Benchmark for K3LiSiO4 (P21/c)

Volume
- calculated, r²SCAN: 15.2 Å³/atom
- experiment: 15.41 Å³/atom (diffraction)